First-principles data

Formula, Space group, Theory, Result, measured
YbBeSi, "P63/mmc, #194", r²SCAN, "site magnetic moment (max.) 0.28 μB; μ0M 0.00 T; magnitude of the spin polarisation P at the Fermi energy 84 %; lowest energy among non-FM spin configurations, referenced to FM 7 meV per magnetic atom", -
cesium diiodobromide, "Pnma, #62", r²SCAN, E_form -1.06 eV per atom, -
BaRuP, P4/nmm, optB86b-vdW, volume 26.4 Å³ per atom, -
Th2RuSi3, "Imm2, #44", r2SCAN+rVV10, theoretical density 8.80 g/cm3; decomposition energy (negative if stable) 51 meV atom⁻¹; cohesive energy 6.48 eV per atom; total DOS at the Fermi energy 0.45 per eV per atom, -
hexagonal indium zinc sulfide, "P63mc, #186", r2SCAN+rVV10, net magnetization 0.00 μB/atom, -
rubidium germanium trichloride, "P21/m, #11", r2SCAN+rVV10, volume 29.6 Å³ per atom, volume 30.86 Å³/atom (diffraction)
PdTh2Te6, "C2/m, #12", r2SCAN+rVV10, E_form -0.96 eV per atom, -
LiSr2AgAs2, "P-6m2, #187", r2SCAN+rVV10, mh* along the heaviest direction 1.12 m_e; VB1–VB2 splitting at the VBM 0.00 eV; limited electron DOS mass 0.10 m_e, -